Simulation summary

LiNbO3 [P4mm] by GW (G₀W₀@LDA) -> calculated VBM–CBM gap 3.71 eV; vs observed: LiNbO3 (R3c): band gap 4.0 eV (approximate value)
AlInZn$_3$O$_6$ [R3m, #160], +1% uniaxial strain along [0001] by DFT-PBE -> calculated VBM–CBM gap 1.51 eV
CrP [Fm-3m] by DFT-PBEsol -> calculated VBM–CBM gap 0.00 eV
CuAuRb$_2$O$_2$ [C2/m, #12] by B3LYP -> calculated VBM–CBM gap 2.62 eV
ZnCdGa4O8 [F-43m], -1.5% biaxial strain in the (001) plane by GLLB-SC -> calculated VBM–CBM gap 3.96 eV
zinc-blende ZnS, -1% biaxial strain in the (001) plane by GW (G₀W₀@PBEsol) -> calculated VBM–CBM gap 3.34 eV; vs observed: unstrained ZnS (sphalerite, F-43m): band gap 3.54 eV (298 K)
cubic TiSrO$_3$ [Pm$\bar{3}$m, #221] by GLLB-SC -> calculated VBM–CBM gap 3.95 eV; vs observed: band gap 3.3 eV (cubic perovskite, indirect, approximate)
ordered Cd$_{0.25}$Zn$_{0.75}$Se$_{0.5}$Te$_{0.5}$ [Pm, #6], +2.4% biaxial strain in the (001) plane by HSE06@PBE -> calculated VBM–CBM gap 1.34 eV
Nb$_2$CIn MAX phase [P6$_3$/mmc, #194] by DFT-PBE -> calculated VBM–CBM gap 0.00 eV; vs observed: band gap 0 eV (a metal, no gap)
PbSnTl$_2$I$_6$ [P4/mmm, #123] by GW (G₀W₀@PBE) -> calculated VBM–CBM gap 0.82 eV
zinc-blende ZnSe [F$\bar{4}$3m, #216], +3% biaxial strain in the (001) plane by PW91 -> calculated VBM–CBM gap 1.09 eV; vs observed: unstrained ZnSe (sphalerite, F-43m): band gap 2.58 eV (at Γ)
ordered In$_{0.5}$Al$_{0.5}$P$_{0.5}$As$_{0.5}$ [Pmm2, #25] by HSE06@PBE -> calculated VBM–CBM gap 1.79 eV
SnO$_2$ [P3$_2$21, #154] by DFT-HSE06 -> calculated VBM–CBM gap 3.43 eV; vs observed: SnO2 (rutile, P42/mnm): band gap 3.8 eV (powder, UV-vis-NIR diffuse reflectance)
GeSi3 [P3m1] by DFT-HSE06 -> calculated VBM–CBM gap 1.02 eV
ordered In$_{0.75}$Ga$_{0.25}$N [P6$_3$mc, #186] by HSE06@PBE -> calculated VBM–CBM gap 1.16 eV
ordered MoS$_{0.5}$Te$_{1.5}$ [P3m1, #156], +1% biaxial strain in the (0001) plane by GW (G₀W₀@PBE) -> calculated VBM–CBM gap 0.49 eV
TaRuCa$_2$O$_6$ [P4/mmm, #123] by DFT-PBEsol -> calculated VBM–CBM gap 0.00 eV
Ge3SnTe4 [P4/mmm] by revPBE -> calculated VBM–CBM gap 0.00 eV
YTaO4 [P-4m2] by GW (G₀W₀@PBE) -> calculated VBM–CBM gap 3.83 eV; vs observed: YTaO4 (P2/c): optical gap 5.1 eV (at an unstated temperature, from absorption and luminescence, on a powder)
Cu2Se [Pn-3m], at 3 GPa by DFT-HSE06 -> calculated VBM–CBM gap 2.83 eV; vs observed: Cu2Se (phase not stated) at ambient pressure: band gap 1.4 eV (300 K, indirect)
CdZnTe2 [P-4m2] by DFT-PBEsol -> calculated VBM–CBM gap 0.86 eV
beta-HGaO$_2$ by B3LYP -> calculated VBM–CBM gap 5.56 eV; vs observed: HGaO2 (Pnma): band gap 4.9 eV (nanostructure, UV-vis absorption)
PbSb2O6-type CaSb2O6 [P-31m], +1.6% biaxial strain in the (10-10) plane by HSEsol -> calculated VBM–CBM gap 4.40 eV; vs observed: unstrained CaSb2O6 (layered structure, P-31m): band gap 3.6 eV
GaTe, ultrathin sheet by DFT-r2SCAN -> calculated VBM–CBM gap 1.79 eV
BN [P$\bar{6}$m2, #187], +3% biaxial strain in the (0001) plane by GW (G₀W₀@PBE) -> calculated VBM–CBM gap 5.52 eV; vs observed: unstrained BN (P-6m2): optical gap 6.04 eV (deep-UV cryogenic micro-photoluminescence of the exciton)
NiTe [R3m] by DFT (LDA) -> calculated VBM–CBM gap 0.00 eV
ordered Mg$_{0.75}$Zn$_{0.25}$O [C2/m, #12], +0.5% biaxial strain in the (001) plane by mBJ -> calculated VBM–CBM gap 4.87 eV
ordered Sn$_{0.5}$Ge$_{0.5}$Se$_{0.75}$Te$_{0.25}$ [Pm, #6], +3.38% shear strain between [010] and [001] by HSE06@PBE -> calculated VBM–CBM gap 0.99 eV
Ti2TaNi2PdGe3 [Amm2], -0.75% biaxial strain in the (001) plane by DFT-PBEsol -> calculated VBM–CBM gap 0.00 eV
ordered CaZr$_{0.5}$Ti$_{0.5}$O$_3$ [Fm$\bar{3}$m, #225] by GW (G₀W₀@PBE) -> calculated VBM–CBM gap 4.09 eV
HfTiO4 [I-4m2] by GW (G₀W₀@PBE) -> calculated VBM–CBM gap 3.98 eV; vs observed: HfTiO4 (orthorhombic, Pbcn): optical gap 3.42 eV (film, as deposited, indirect allowed transition, XPS Hf:Ti 0.48:0.52, optical absorption)
ordered ScRuAs$_{0.5}$P$_{0.5}$ [P$\bar{6}$, #174] by r2SCAN+rVV10 -> calculated VBM–CBM gap 0.00 eV